1. (310)-oriented KWO$_3$ surface in No. 221: r2SCAN electron work function 3.26 eV
2. CrHf3N5 in P-6m2: r2SCAN volumetric mass density 9.32 g/cm3, energy relative to competing phases 304 meV/atom, atomisation energy per atom 6.51 eV atom⁻¹
3. Ga2Ge3Bi5 in P1: r2SCAN+rVV10 volumetric mass density 8.08 g/cm3, energy relative to competing phases 45 meV/atom, atomisation energy per atom 3.05 eV atom⁻¹, total density of states (TDOS) at E$_F$ 0.13 per eV per atom
4. Zr$_2$VSi in No. 12: r2SCAN cell volume per atom 18.1 Å3/atom
5. Ti3Mo2Mn4Al3C6 in Cmcm: r2SCAN modulus of rigidity 127 GPa, Young's modulus of elasticity 301 GPa
6. FeNi$_4$Ga$_6$ in No. 71: r2SCAN largest local moment 1.86 Bohr magnetons, magnetic polarization J 0.00 T, absolute value of the spin polarization at E$_F$ 0.00 %, magnetic energy difference ΔE = E$_{other}$ − E$_{FM}$ (lowest-energy other order) -82 meV per magnetic atom
7. YFe3Co2 in P6/mmm: r2SCAN+rVV10 cell volume per atom 14.4 Å3/atom
8. LuCoC in No. 131, double counting: fixed, bands: pbesol, kelvin: 600: PBEsol+DMFT at 600 K with a fixed double counting, paramagnetic DMFT spectral gap in the paramagnetic state 0.0 eV, DMFT mass enhancement 2.20, Sommerfeld parameter γ per f.u. in dynamical mean-field theory (DMFT) 15.1 mJ/(mol K²), maximum persistent local moment μ$_{loc}$ (one Cartesian component, paramagnetic DMFT) 0.62 Bohr magnetons, largest unscreened (instantaneous) local moment along one axis within DMFT 1.54 Bohr magnetons
9. Mn3CSb in R-3m: r2SCAN incompressibility 81 GPa
10. Ba2La2MgIr2O12 in R-3: HSE06 calculated minimum direct band gap 2.17 eV
11. LaCu3O6 in R3m: r2SCAN ΔH$_f$ -1.33 eV atom⁻¹
12. Mo$_{10}$P$_7$ in No. 174, ISPIN = 1: r2SCAN+rVV10 volumetric mass density 8.07 g/cm3, atomisation energy per atom 5.54 eV atom⁻¹, total density of states (TDOS) at E$_F$ 0.457 per eV per atom
13. TiBO$_3$ in No. 15: a test of r2SCAN+U's magnetic order (no splitting calculated) (remark: not an altermagnet) HSE06 mean altermagnetic band splitting 0.000 eV
14. LiCoO2 in Fd-3m, cubic: r2SCAN+U cell volume per atom 7.9 Å3/atom; vs observed: LiCoO2 (R-3m): volume 8.06 Å³/atom (diffraction)
15. Na$_4$TiO$_4$ in No. 2: r2SCANh magnetic moment 0.00 Bohr magnetons per atom
16. Sr$_2$GeO$_4$ in No. 139: r2SCAN volumetric mass density 5.70 g/cm3, atomisation energy per atom 5.36 eV atom⁻¹
17. TiWO$_5$ in No. 4: r2SCAN+rVV10 magnetic moment 0.00 Bohr magnetons per atom
18. Sc$_2$Sn in No. 129: r2SCAN cell volume per atom 23.8 Å3/atom
19. ordered Ga$_{1.5}$Al$_{0.5}$O$_3$ in No. 146: r2SCAN volumetric mass density 5.90 g/cm3, energy relative to competing phases 19 meV/atom, atomisation energy per atom 5.29 eV atom⁻¹
20. Na$_4$CrF$_6$ in No. 123: r2SCANh cell volume per atom 16.6 Å3/atom
21. TaCoSi$_2$ in No. 63: r2SCAN ΔH$_f$ -0.52 eV atom⁻¹
22. CaMnFeHfO$_6$ in No. 4: r2SCAN volumetric mass density 6.54 g/cm3, energy relative to competing phases 49 meV/atom, atomisation energy per atom 6.07 eV atom⁻¹
23. NbAsO$_3$ in No. 2: r2SCAN+rVV10 ΔH$_f$ -2.22 eV atom⁻¹
24. SrZnS$_2$ in No. 127: r2SCAN volumetric mass density 3.72 g/cm3, energy relative to competing phases 250 meV/atom, atomisation energy per atom 3.77 eV atom⁻¹